Calculated properties

compound & space group & expt. & functional & remark & cell volume per atom [A^3/atom] \\
\hline
hexagonal MgZr$_6$Sn & P-6m2 & - & DFT (LDA) & - & 21.1 \\
triclinic Co$_4$FePtNi$_{12}$ & P-1 & - & EAM (force field) & - & 11.1 \\
tetragonal SnGe$_2$Si$_5$ & I-42m & - & DFT-HSE06 & - & 22.3 \\
orthorhombic ScZr$_2$In$_3$ & Cmmm & - & DFT-PBEsol & - & 21.3 \\
Co3BSn & Pm-3m & - & PET-OMat-S (machine-learned potential) & - & 11.6 \\
hexagonal Zr$_3$Rh$_2$PdAl$_3$ & P-62m & - & DFT-r2SCAN & - & 17.3 \\
tetragonal ZnIn$_2$Se$_4$ & P-42m & ZnIn2Se4 (I-4): volume 26.60 Å³/atom (diffraction) & PET-OMat-S (machine-learned potential) & - & 28.4 \\
Hf4Rh3Zn & I4/mmm & - & DFT-PBEsol & - & 17.2 \\
Y3Ir2AgIn3 & P-62m & - & DFT-PBEsol & - & 21.0 \\
spinel CdIn$_2$O$_4$ & Fd-3m & volume 13.75 Å³/atom (diffraction) & DFT-r2SCAN & - & 13.9 \\
rhombohedral Bi$_2$S$_2$Se & R-3m & - & r2SCAN+D4 & - & 27.3 \\
SrPdP & P-6m2 & - & SevenNet-0 (machine-learned potential) & - & 22.3 \\
monoclinic Rb$_2$VSe$_5$ & C2 & - & DFT-HSE06 & not the ground state & 33.9 \\
monoclinic Ge$_2$SnF$_8$ & C2/m & - & vdW-DF-cx & - & 14.9 \\
tetragonal NbCu$_2$Ga & P4/mmm & - & PET-OMAD-S (machine-learned potential) & - & 13.7 \\
TiNiCuAl & Imm2 & - & DFT-PBEsol & - & 12.8 \\
monoclinic Mg$_2$SiGeO$_6$ & C2/m & - & DFT (LDA) & - & 8.5 \\
orthorhombic GdNi$_4$Ge & Cmmm & - & DFT-PBEsol & - & 13.6 \\
monoclinic CoRhNi$_4$Al$_8$ & P2/m & - & PET-OMat-S (machine-learned potential) & - & 13.5 \\
rhombohedral Na$_2$Li$_2$CaBi$_2$ & R-3m & - & DFT-HSE06 & - & 26.5 \\
Rb4InGa5 & Imm2 & - & PET-OMat-S (machine-learned potential) & - & 32.7 \\
orthorhombic BeCdSe$_2$ & Pmc2$_1$ & - & r2SCAN+D3(BJ)-ATM & - & 22.1 \\
L12 TiPd$_3$ & - & volume 13.94 Å³/atom (diffraction) & DFT-PBEsol & - & 14.4 \\
orthorhombic MoCo$_2$Ni & Fmmm & - & DFT (LDA) & - & 11.0 \\